First-principles data

[vdW-DF2] wurtzite AlN, (11-20) plane strained biaxially by -1.6%: volume = 10.8 Å3/atom [lab value: unstrained AlN (P63mc): volume = 10.43 Å³/atom (diffraction)]